When CaSi2 (I41/amd) is calculated with PET-OMat-S (machine-learned potential), the average volume per atom is 21.0 Å³/atom. Experimentally, CaSi2 (P-3m1) has a volume of 22.25 Å³/atom (diffraction).
We ran SCAN on ordered MgSnSb0.5P0.5As (P1, #1) (superlattice with a 1 + 1 repeat) and found that its m_h* (harmonic average over directions) is 0.171 m_0.
When Ni2Au (P-3m1) is calculated with WC, the electronic DOS in a window of about ±0.4 eV centered on the Fermi energy is 1.346 states/eV per atom, the spin polarisation near the Fermi level is -65.39 % and the maximum site-projected spin moment is 0.603 μ_B.
We ran DFT (r2SCAN) on PdNiIn2Bi (P3m1, #156) and found that its formation energy per atom is -0.17 eV/atom.
When ScZrN2 (P4/mmm) is calculated with PET-OMAD-S (machine-learned potential), the average volume per atom is 11.4 Å³/atom.
When ScCu2Ga3 (P6/mmm, #191) is calculated with DFT-PBEsol, the average volume per atom is 15.2 Å³/atom.
When ordered HfTa0.5Nb0.5Si (Pma2, #28) (superlattice with a 1 + 1 repeat) is calculated with PET-MAD-S 1.6 (machine-learned potential), the formation energy per atom is -0.71 eV/atom.
We ran DFT (r2SCAN) on La2Au8InAg (P-4m2, #115) (superlattice with a 1 + 1 repeat) and found that its electronic DOS in a window of about ±0.4 eV centered on the Fermi energy is 0.427 states/eV per atom.
When CuNi (P-3m1) (2 + 2 superlattice) is calculated with SOGGA, the net magnetic moment μ is 0.19 μ_B/atom.
When Nb2CoIrSi2 (P-4m2) (1 + 1 superlattice) is calculated with MS2 (remark: doubtful), the CBM effective mass is 0.23 m_0.
We ran DFT-PBEsol on Ru3P2 (P-3m1, #164) and found that its electronic DOS in a window of about ±0.4 eV centered on the Fermi energy is 0.600 states/eV per atom.
We ran DFT-PBEsol on NdYGa4Sb2 (P4/mmm, #123) (superlattice with a 1 + 1 repeat) (remark: doubtful: the cells may be in different spin or electronic states, so their differences needn't come from the stated change) and found that its theoretical density is 7.352 g cm⁻³, its average nearest-neighbor distance is 3.098 Å, its cell parameter a is 4.442 Å, its cell length c is 8.648 Å, its average bond length from Nd to its 12 closest atoms is 3.115 Å and its average bond length from Y to its 12 closest atoms is 3.112 Å.
When ordered Ba0.5Sr0.5Ir (Pmc2_1, #26) is calculated with PET-OMAD-S (machine-learned potential), the formation energy per atom is -0.13 eV/atom.
When Mn5Fe (Cmmm) is calculated with MEAM (force field), the average volume per atom is 12.4 Å³/atom.
We ran HLE17 on YScTa2Ir4Sb4 (P21) (2 + 2 superlattice) and found that its CBM effective mass is 0.69 m_0.
When FeIr2Co (P4/mmm, #123) is calculated with HISS, the net magnetic moment μ is 1.59 μ_B/atom.